Calculated properties

[PET-OMat-S (machine-learned potential)] AlCaLiP2 (space group Pmmm): average volume per atom = 23.9 A^3/atom
[rev-vdW-DF2] GeSb2S4 (space group R3m): average volume per atom = 23.2 A^3/atom
[PBEsol] Ru2P (space group Pnma), +0.5% biaxial strain in the (001) plane: average volume per atom = 13.0 A^3/atom [expt.: unstrained Ru2P (Pnma): volume 13.09 Å³/atom (diffraction)]
[PBEsol] ordered Sn0.25Ge0.125Si0.625 (space group Cm), +2.4% uniaxial strain along [001]: average volume per atom = 23.8 A^3/atom
[PBE] ordered BaHg0.5Zn0.5O2 (space group P4/mmm), -1% biaxial strain in the (001) plane: average volume per atom = 19.0 A^3/atom
[PBE] Mn2LiS4 (space group Fd-3m): average volume per atom = 17.2 A^3/atom
[PBE] Rh4ZnCaO8 (space group F-43m): average volume per atom = 12.1 A^3/atom
[PET-OMat-S (machine-learned potential)] Mo3Cr3Si2 (space group R32): average volume per atom = 13.2 A^3/atom
[PET-OMat-S (machine-learned potential)] Zn4W3Nb3 (space group Amm2), -2.4% biaxial strain in the (010) plane: average volume per atom = 15.4 A^3/atom
[PBE+D3] 2H-InAs: average volume per atom = 28.8 A^3/atom [expt.: InAs (F-43m): volume 27.79 Å³/atom (diffraction)]
[PBEsol] LuYCe2O6 (space group P3m1): average volume per atom = 13.8 A^3/atom
[r2SCAN] Sn2Cu3Ni3 (space group Pm), +2% uniaxial strain along [100]: average volume per atom = 13.2 A^3/atom
[MACE-MPA-0 (machine-learned potential)] RuZr2Sr3O9 (space group P4/mmm): average volume per atom = 14.1 A^3/atom
[AM05] TaYO4 (space group P-4m2), at 2.5 GPa: average volume per atom = 11.1 A^3/atom [expt.: TaYO4 (P2/c) at ambient pressure: volume 12.22 Å³/atom (diffraction)]
[r2SCAN+D3(BJ)-ATM] rutile SnO2 (space group P42/mnm): average volume per atom = 12.0 A^3/atom [expt.: volume 11.91 Å³/atom (diffraction)]
[PBE+D3(BJ)] AlB7N8 (space group Amm2): average volume per atom = 9.6 A^3/atom